| compound | space group | case | method | remark | calculated E_gap [eV] | measured |
|---|---|---|---|---|---|---|
| AsGa₄AlN₆ | No. 156 | - | HSE06@PBE | - | 0.8 | - |
| CuInSSe | No. 25 | - | rSCAN | - | 0.2 | CuInSSe (alloy, I-42d): band gap 1.2 eV |
| Sn₇GeO₈ | No. 8 | - | HSE06@PBE | - | 2.1 | - |
| PbSe | Cmcm | - | HSE | - | 1.2 | PbSe (Fm-3m): band gap 0.26 eV (295 K, optical absorption edge) |
| Hf₂Sb₂TeSe | No. 11 | at a pressure of 3 GPa | HSEsol | - | 0.0 | - |
| In2BAlN4 | I-4 | - | GGA-PBEsol | - | 1.4 | - |
| La5AgPb3 | P63/mcm | +2.4% biaxial strain in the (10-10) plane, other dimensions held | GGA-PBE | - | 0.0 | - |
| InGaS2 | R3m | - | HSE06@PBE | - | 1.6 | - |
| CdZn₃S₂Se₂ | No. 156 | - | GW (G0W0@PBE) | - | 1.5 | - |
| CoAgCu2 | P4/mmm | at 7.5 GPa | GGA-PBEsol | - | 0.0 | - |
| In₃BN₄ | No. 36 | - | r2SCAN0 | - | 2.0 | - |
| Pb₃Zn₂SeTe₄ | No. 12 | +1.6% axial strain in the [100] direction | HSE03 | - | 0.7 | - |
| Pb₂ZrTiO₆ | No. 25 | +1.5% biaxial strain parallel to (010) | HSE | doubtful: the step to a band edge, which was taken from another method's bands, may not hold here | 3.6 | - |
| WMoO₆ | No. 99 | +1% biaxial strain parallel to (001) | HSE06@PBE | - | 1.8 | - |
| GeBi₂Te₄ | - | sheet, biaxial strain ε_∥ = +1% | HSE | doubtful: the step to a band edge, which was taken from another method's bands, may not hold here | 0.6 | - |
| GeSi₅N₈ | No. 6 | +3% axial strain in the [010] direction | GFN1-xTB (tight binding) | - | 3.8 | - |